1. Hf2ZrVS8 in P2/m: HSE06+D3(BJ) density of states N(E) averaged over approximately E_F ± 0.4 eV 0.024 states/eV per atom, DOS spin polarization near E_F 59.77 %, largest on-site spin moment 1.101 Bohr magnetons
2. ordered Hf0.4Zr0.4Ti0.2N in I4mm, #107, V_Hf (q = 0) center (site 1 of 2), 50-atom cell: PBEsol density of states N(E) averaged over approximately E_F ± 0.4 eV 0.329 states/eV per atom
3. Sc4RuCu2Ga in R-3m, #166: LDA density of states N(E) averaged over approximately E_F ± 0.4 eV 0.631 states/eV per atom
4. Zr3V2Ge3 in P6_3/mcm, #193: rMS-RPBEl density of states N(E) averaged over approximately E_F ± 0.4 eV 0.609 states/eV per atom
5. LaPbO in P4/nmm: TM (remark: doubtful) density of states N(E) averaged over approximately E_F ± 0.4 eV 0.272 states/eV per atom
6. AuCuAl in Ama2, #40, V_Cu (q = 0) center, 36-atom cell: r²SCAN+D4 density of states N(E) averaged over approximately E_F ± 0.4 eV 0.250 states/eV per atom
7. Ca3ScAu4 in P4/mmm, #123, Ga_Au center (14-fold site), 1 in 16: r2SCAN (remark: doubtful) density of states N(E) averaged over approximately E_F ± 0.4 eV 0.547 states/eV per atom
8. V2O3 in Ia-3: r²SCAN+rVV10 density of states N(E) averaged over approximately E_F ± 0.4 eV 0.476 states/eV per atom, DOS spin polarization near E_F 99.99 %, largest on-site spin moment 1.771 Bohr magnetons; vs experiment: ordered moment 0.4 μB (cubic bixbyite, for V, 4 K, neutron powder diffraction)
9. W3VS7Te in P3m1, #156, v_W (q = 0) center (site 3 of 3), 36-atom cell: r²SCAN+D3(BJ)-ATM density of states N(E) averaged over approximately E_F ± 0.4 eV 0.158 states/eV per atom, DOS spin polarization near E_F -33.32 %, cell spin magnetic moment 2.994 Bohr magnetons, largest on-site spin moment 0.903 Bohr magnetons
10. Ca2Ta25C27 in R-3m, #166, far pair: GAM density of states N(E) averaged over approximately E_F ± 0.4 eV 0.294 states/eV per atom
11. Ca5Cu2Cd in I4/mcm, #140: HSE06 density of states N(E) averaged over approximately E_F ± 0.4 eV 0.552 states/eV per atom
12. Y4SiSbTe2 in P2/m, #10: HSE06 density of states N(E) averaged over approximately E_F ± 0.4 eV 0.247 states/eV per atom